Simulation summary

Task: estimate the r2SCAN result for YNi2O6 (space group P-31m, no. 162).
Answer: density of states within about 0.2 eV of the Fermi level 0.551 states/eV per atom, spin polarisation near the Fermi level -86.24 % and largest spin moment on one atom 0.130 μB

Q: What does r2SCAN+SOC give for ThPb (space group Pm-3m, no. 221)?
A: The density of states within about 0.2 eV of the Fermi level is 1.207 states/eV per atom and the energy relative to the P4/mmm structure is 80.38 meV/atom.

Task: estimate the HSE06 result for a free-standing 2D crystal of MgCl2.
Answer: lowest optical phonon at the zone centre (negative if imaginary) 154.9 cm⁻¹

Q: What does optPBE-vdW give for Ag2FeCuP2O8 (space group P-4, no. 81) (-1.5% [001] uniaxial strain)?
A: The net moment is 0.31 μB per atom.

Task: estimate the GFN1-xTB (tight binding) result for W3MoS8 (space group Imm2, no. 44) (under 2 GPa).
Answer: theoretical smallest direct gap 1.725 eV
When Mo0.25W0.75S2 (alloy, P63/mmc) is measured, the band gap is 2.27 eV (1 layer, 300 K, scanning tunnelling spectroscopy).

Task: estimate the r2SCAN result for Ru7Ga3 (space group C2/m).
Answer: volume 13.7 Å³ per atom

Q: What does r2SCAN give for SrNiPtSn2 (space group P4/nmm, no. 129)?
A: The density is 8.693 g/cm³, the mean distance to the nearest neighbour is 2.787 Å, the lattice constant a is 4.571 Å, the lattice constant c is 10.59 Å and the mean distance from the Pt site to its 5 nearest neighbours is 2.702 Å.

Q: What does PET-OMAD-S (machine-learned potential) give for HfZr5GaSb2 (space group Amm2) (-3% biaxial strain in the (001) plane, other dimensions held)?
A: The energy relative to the unstrained cell is 30.69 meV/atom and the mean in-plane stress, positive in tension is -8.301 GPa.

Task: estimate the sX-LDA result for BiAs2InSe2Te4 (space group Pm) (-3% biaxial strain in the (001) plane) (remark: doubtful: the gap is so narrow that the bands may be crossed or inverted).
Answer: theoretical band gap 0.13 eV

Q: What does PBEsol give for LaAu2AgGa2 (space group P-3m1, no. 164)?
A: The volume is 20.0 Å³ per atom.

Task: estimate the PET-OMat-S (machine-learned potential) result for La2CoAg (space group P21/m, no. 11) (remark: doubtful: it relaxed to a cell whose proportions differ from the given one's by over 8%).
Answer: volume 25.8 Å³ per atom

Task: estimate the r2SCAN result for HgMg4O5 (space group I4/mmm).
Answer: energy of formation -2.33 eV per atom